Calculated properties

ordered Mg$_{0.4}$Cd$_{0.6}$S (R3m) | r²SCAN+D4 | theoretical minimum direct band gap: 2.153 eV
Sn$_2$GeSi$_9$ (P3m1) | OFR2 | ΔH$_f$: 0.11 eV per atom
AgIn3P2Se2 (P-4m2) | DFT (r2SCAN) | atomic volume: 26.9 Å3/atom
InAl$_4$P$_2$Sb$_3$ (Cm) | hybrid DFT (HSE06) | maximum zone-centre vibrational frequency of the computational cell: 409.8 cm⁻¹
LiFeI$_4$ (I$\bar{4}$) | DFT-PBEsol (remark: not the ground state) | total magnetic moment per atom: 0.83 Bohr magnetons per atom
SiGe (R-3m), +1.5% biaxial strain in the (0001) plane | DFT (r2SCAN) | atomic volume: 21.9 Å3/atom
Ti$_3$Cu (Fm$\bar{3}$m) | hybrid DFT (HSE06) (remark: doubtful: the cells may be in different spin or electronic states, so their differences needn't come from the stated change) | D(E) averaged from about 0.2 eV below to about 0.2 eV above E$_F$: 0.330 states/eV per atom
TiLi (P4/nmm) | DFT (r2SCAN) | ρ: 2.437 g/cm3 | mean nearest-neighbor separation: 2.787 Å | unit-cell edge length a: 2.829 Å
MgSiN$_2$ (Cm) | DFT (LDA) | theoretical minimum direct band gap: 2.466 eV [measured: MgSiN2 (Pna21): smallest direct gap = 6.35 eV (film, optical transmittance)]
Hf$_2$B (R$\bar{3}$m) | vdW-DF3-opt2 | ΔH$_f$: -0.49 eV per atom
AgHg$_2$GaS$_4$ (I$\bar{4}$2m) | DFT (r2SCAN) | lowest optical-branch frequency at the BZ center (negative for an imaginary mode): 24.13 cm⁻¹
orthorhombic BaSi$_2$ (Pnma), uniaxial strain ε = -2% along [010] | CAM-B3LYP | theoretical minimum direct band gap: 4.280 eV [measured: BaSi2 (Pnma): smallest direct gap = 1.39 eV (film, 500 nm, 295 K, direct absorption edge from photocurrent spectrum)]
ordered Cs$_{1.5}$Rb$_{0.5}$Te (P$\bar{4}$m2), (001) in-plane biaxial strain of +1.5%, no out-of-plane cell relaxation | hybrid DFT (HSE06) | theoretical E$_g$: 2.47 eV
ordered CdSe$_{0.125}$Te$_{0.875}$ (P$\bar{4}$2m) | DFT-PBEsol (remark: without LO-TO splitting) | highest optical phonon frequency at Γ: 172 cm⁻¹
Ba$_2$Bi$_2$O$_5$ (Ima2) | DFT (r2SCAN) | theoretical E$_g$: 2.08 eV
ScIr$_2$AgB$_2$ (Cmmm) | DFT (r2SCAN) | atomic volume: 13.7 Å3/atom